| crystal | symmetry | case | method | remark | result | experiment |
|---|---|---|---|---|---|---|
| MgZnO$_{2}$ | R-3m, No. 166 | Ag-for-Zn substitution, 1 in 7 | revPBE | - | cell spin magnetic moment 1 μ_B; maximum site-projected spin moment 0.400 μ_B | - |
| iridium zinc boride Ir₂ZnB₂ | I4/mmm | (101)-oriented surface, 5.8 Å thick film | PET-OMat-S (machine-learned potential) | - | surface formation energy 1.81 J m-2 | - |
| Hf$_{3}$TiO$_{8}$ | C222, No. 21 | neutral O monovacancy (site 2 of 3), 36-atom cell, from the pure elements | MACE-MPA-0+D3(BJ) (machine-learned potential) | - | formation energy 6.18 eV | - |
| 1T-hafnium disulphide | P-3m1, No. 164 | two-dimensional crystal, 1 layer | PBE0@PBE | - | calculated minimum direct band gap 3.832 eV | - |
| NbW$_{2}$Mo$_{3}$ | C2/m, No. 12 | (100) face, 9.5 Å film | DFT-PBEsol | - | work function 4.19 eV | - |
| VNiSi | F-43m, No. 216 | (110) face, 7.8 Å film | DFT-PBE | - | work function 4.77 eV | - |
| Al4P2AsSb | Cm | (010) surface, 6.1 Å film | PBE+D4 | - | CBM depth below vacuum 5.17 eV | - |
| calcite calcium carbonate | - | Al-for-C substitution, 25% Al | DFT-PBE | - | calculated largest gap near E$_{F}$ 3.998 eV; calculated HOMO-LUMO energy gap ΔE$_{HL}$ 0.000 eV | - |
| diamond-cubic germanium | - | - | DFT (r2SCAN) | - | atomic volume 22.8 Å3/atom | volume = 22.63 Å³/atom (298 K, diffraction) |
| WMoSe$_{3}$Te | P3m1, No. 156 | neutral W monovacancy, 24-atom cell | r²SCAN+rVV10 | doubtful: the moment doesn't fit the electron count, so bands are partly filled on this k-mesh | cell spin magnetic moment 0.750 μ_B; maximum site-projected spin moment 0.136 μ_B | - |
| Sc3Al2N5 | Immm | (010) surface, 6.6 Å film | DFT (r2SCAN) | - | CBM depth below vacuum 2.68 eV | - |
| tetragonal stannous oxide | - | two-dimensional crystal, 1 layer | DFT (LDA) | - | ionisation energy 5.43 eV | SnO (P4/nmm): ionisation energy = 4.65 eV (film, p-type, measured in air, photoelectron spectroscopy in air) |